Simulation summary

Ta2MoZnGa (space group Pmc2_1) by BLYP -> density of electronic states g(E) within roughly 0.4 eV on either side of the Fermi level 0.389 states/eV per atom
Ti2AlC (space group R-3m), neutral aluminum on the titanium site, 28-atom simulation cell by HSE06 -> density of electronic states g(E) within roughly 0.4 eV on either side of the Fermi level 0.281 states/eV per atom
Sc4Nb4BiAs3 (space group Amm2) by r2SCAN-L -> density of electronic states g(E) within roughly 0.4 eV on either side of the Fermi level 0.692 states/eV per atom
Zr2CoNi (space group P2_1/m) by EV93 -> density of electronic states g(E) within roughly 0.4 eV on either side of the Fermi level 0.827 states/eV per atom
TiNbC (space group R3m), phosphorus on the carbon site (site 2 of 2), 1/8 substitution by mBEEF -> density of electronic states g(E) within roughly 0.4 eV on either side of the Fermi level 0.616 states/eV per atom
AuAgCuIn3 (space group C2/m) by r2SCAN+rVV10 -> density of electronic states g(E) within roughly 0.4 eV on either side of the Fermi level 0.319 states/eV per atom
Zn3Ga2Ge3N8 (space group Cmm2), lead on the gallium site (site 1 of 2), 1/4 substitution by r2SCAN+SOC -> density of electronic states g(E) within roughly 0.4 eV on either side of the Fermi level 0.081 states/eV per atom
Sn5Ge7 (space group P2), neutral tin vacancy (site 2 of 4), 24-atom simulation cell by HSE06 -> density of electronic states g(E) within roughly 0.4 eV on either side of the Fermi level 0.206 states/eV per atom
Ta2Nb2W7Mo (space group P3m1), hafnium on the niobium site (14-fold site), 1/6 substitution by r2SCAN+SOC -> density of electronic states g(E) within roughly 0.4 eV on either side of the Fermi level 0.499 states/eV per atom
Mg4Rh8Al3Si (space group Pm-3m) by HSE06 (remark: doubtful) -> density of electronic states g(E) within roughly 0.4 eV on either side of the Fermi level 0.209 states/eV per atom, energy relative to the composition-weighted average of MgRh2Si and MgRh2Al in their Fm-3m forms -30.12 meV per atom
β-NiMn by LDA -> density of electronic states g(E) within roughly 0.4 eV on either side of the Fermi level 1.075 states/eV per atom, spin polarization near E_F -16.11 %, highest spin moment of any atom 3.175 Bohr magnetons
Sr2TiTaO6 (space group Fm-3m), neutral titanium on the tantalum site, 40-atom simulation cell by EV93 -> density of electronic states g(E) within roughly 0.4 eV on either side of the Fermi level 0.208 states/eV per atom
Ba2Cd (space group I4/mmm), Sn substituting for Cd, 1 in 9 by rev-vdW-DF2 -> density of electronic states g(E) within roughly 0.4 eV on either side of the Fermi level 0.953 states/eV per atom
VAu4 (space group Fmmm) by r2SCAN+D3(BJ)-ATM -> density of electronic states g(E) within roughly 0.4 eV on either side of the Fermi level 0.463 states/eV per atom, highest spin moment of any atom 2.076 Bohr magnetons; vs measured: VAu4 (I4/m): ordered moment 1 μB (for V, pulsed-field magnetization)
SrNi2Si2 (space group I4/mmm), neutral silicon on the nickel site, 25-atom simulation cell by PBEsol -> density of electronic states g(E) within roughly 0.4 eV on either side of the Fermi level 0.566 states/eV per atom
MoSi2 (space group Pnma), rhenium on the molybdenum site, 25% Re substitution by PBEsol -> density of electronic states g(E) within roughly 0.4 eV on either side of the Fermi level 0.202 states/eV per atom